DFT results

When Fe3Y (R-3m, rhombohedral) is calculated with LDA (remark: doubtful: the result may owe much to the strain of another method's geometry), the maximum atom-resolved spin moment is 2.199 μB. Experimentally, it has an ordered moment of 1.77 μB (polycrystal, for Fe, 2 K, mean over Fe sites).

When cubic MnKF3 is calculated with PBE, the maximum atom-resolved spin moment is 4.521 μB. Experiment gives it an ordered moment of 5.1 μB (perovskite, for Mn, neutron diffraction).

We ran LDA (VWN) on RbVCl3 (P63/mmc) and found that its maximum atom-resolved spin moment is 2.063 μB. When it is measured, the ordered moment is 2.31 μB (for V, neutron diffraction).

When CsK2V2F9 (P63/mmc) is calculated with r2SCAN, the maximum atom-resolved spin moment is 1.870 μB.